GGA-PBE run on tetragonal WTiO4 in I-4m2, tetragonal finished: ΔEf = -2.4 eV per atom
PET-MAD-S 1.6+D3(BJ) (machine-learned potential) run on beta-Ge3N4 in P63/m finished: ΔEf = -0.2 eV per atom [observed: Ge3N4 (phase not stated): formation enthalpy = -15.7 kcal/mol, or -0.0973 eV/atom (298 K)]
r²SCAN run on CrB-type VB in Cmcm, orthorhombic (remark: doubtful: it includes the strain energy of another functional's geometry) finished: ΔEf = -0.9 eV per atom [observed: formation enthalpy = -138.49 kJ/mol, or -0.71768 eV/atom (298 K)]
WC run on TiO2 in P6222 finished: ΔEf = -3.1 eV per atom [observed: TiO2 (rutile, P42/mnm): formation enthalpy = -218 kcal/mol (298 K)]
PET-OMat-S (machine-learned potential) run on trigonal ScGaAlN3 in P3m1, trigonal finished: ΔEf = -1.0 eV per atom
vdW-DF-cx run on CoPtNi in P2/m (remark: doubtful: it includes the strain energy of another functional's geometry) finished: ΔEf = 0.0 eV per atom
GGA-PBEsol run on Ba2Cl3F in Pmc21 finished: ΔEf = -2.9 eV per atom
GGA-PBEsol run on TaNbN2 in C2 (remark: doubtful: it includes the strain energy of another functional's geometry) finished: ΔEf = -1.3 eV per atom
r2SCAN+rVV10 run on rhombohedral GeBi2S2Te2 in R3m, rhombohedral (remark: doubtful: it includes the strain energy of another functional's geometry) finished: ΔEf = -0.2 eV per atom
GGA-PBEsol run on ordered WTe0.25Se1.75, 2D sheet finished: ΔEf = -0.5 eV per atom
GGA-PBEsol run on rhombohedral Ta2VCo6Ni3 in R3m, rhombohedral finished: ΔEf = -0.3 eV per atom
PET-OMat-S (machine-learned potential) run on monoclinic MnPSe3 in C2/m, monoclinic (remark: doubtful: it includes the strain energy of another functional's geometry) finished: ΔEf = -0.3 eV per atom
GGA-PBE run on tetragonal Sr4Pd8As4BiSbP2 in I4mm, tetragonal finished: ΔEf = -0.7 eV per atom
GGA-PBE run on orthorhombic HfZrSO3 in Amm2, orthorhombic finished: ΔEf = -2.8 eV per atom
r²SCAN run on rhombohedral HfSiC2 in R3m, rhombohedral (remark: doubtful) finished: ΔEf = -0.2 eV per atom
PET-OMAD-S (machine-learned potential) run on ordered HfPtSe0.5S1.5Te2, 2D sheet finished: ΔEf = -0.7 eV per atom
PW91 run on rhombohedral InCu3O2 in R-3m, rhombohedral (remark: doubtful: it includes the strain energy of another functional's geometry) finished: ΔEf = -0.5 eV per atom
GGA-PBEsol run on TaNb3O10 in Pm (remark: doubtful: it includes the strain energy of another functional's geometry) finished: ΔEf = -2.7 eV per atom
BLYP run on Zr2Fe in I4/mcm (remark: doubtful: it includes the strain energy of another functional's geometry) finished: ΔEf = -0.1 eV per atom
r2SCAN+rVV10 run on monoclinic ordered In0.5Ga0.5Se0.75Te0.25 in Pm, monoclinic (remark: doubtful: it includes the strain energy of another functional's geometry) finished: ΔEf = -0.6 eV per atom
r²SCAN run on trigonal SiC2 in P-3m1, trigonal (remark: doubtful: it includes the strain energy of another functional's geometry) finished: ΔEf = 0.3 eV per atom
DFT-LDA run on monoclinic MgSn5O6 in Cm, monoclinic, 2D sheet, 1-layer (remark: doubtful: it includes the strain energy of another functional's geometry) finished: ΔEf = -1.7 eV per atom
r²SCAN run on monoclinic ordered Hf0.5Zr0.5GeO4 in P2, monoclinic (remark: doubtful: it includes the strain energy of another functional's geometry) finished: ΔEf = -2.7 eV per atom
WC run on monoclinic ScInGe2O7 in C2, monoclinic finished: ΔEf = -2.2 eV per atom
PBEsol+D3 run on roquesite (CuInS2) (remark: doubtful: it includes the strain energy of another functional's geometry) finished: ΔEf = -0.6 eV per atom [observed: formation enthalpy = -222 kJ/mol (give or take 0.034, from 902 to 1,110 K, by Knudsen-cell mass spectrometry)]
MACE-MPA-0 (machine-learned potential) run on Al8C4SO3 in R3m (remark: doubtful: it relaxed to a cell whose proportions differ from the given one's by over 8%) finished: ΔEf = -1.0 eV per atom
PET-OMAD-S (machine-learned potential) run on monoclinic ordered YSc1.5In0.5N3 in Cm, monoclinic finished: ΔEf = -1.6 eV per atom
SevenNet-0 (machine-learned potential) run on orthorhombic RuNbO4 in Cmmm, orthorhombic finished: ΔEf = -1.8 eV per atom
GGA-PBEsol run on WMoC in Pna21 (remark: doubtful: it includes the strain energy of another functional's geometry) finished: ΔEf = -0.1 eV per atom
GGA-PBEsol run on tetragonal TlAgAl2F8 in I4/mmm, tetragonal finished: ΔEf = -2.8 eV per atom
PW91 run on SiGe3 in Cm (remark: doubtful: it includes the strain energy of another functional's geometry) finished: ΔEf = 0.1 eV per atom
PET-OMat-S (machine-learned potential) run on triclinic Ga6As3PSb2 in P1, triclinic finished: ΔEf = -0.3 eV per atom